| crystal | space group | case | method | result | expt. |
|---|---|---|---|---|---|
| rhombohedral BiBaO₃ | - | +0.8% strain applied along the [0001] axis | r²SCAN | a 6.182 Å; length of lattice vector c 15.08 Å; crystallographic density Dx 7.872 g cm⁻³; average nearest-neighbor distance ⟨dNN⟩ 2.265 Å; shortest O nearest-neighbour distance 2.128 Å; longest O bond length in the first coordination shell 2.298 Å | unstrained BiBaO3 (R-3): a = 6.179, c = 15.039 Å (diffraction); unstrained BiBaO3 (orthorhombic): density 7.88 g/cm³ |
| orthorhombic In₂PAs | Pmn2₁ | - | r²SCAN | a 4.249 Å; lattice parameter b 8.503 Å; length of lattice vector c 5.996 Å; crystallographic density Dx 5.144 g cm⁻³; average nearest-neighbor distance ⟨dNN⟩ 2.578 Å | - |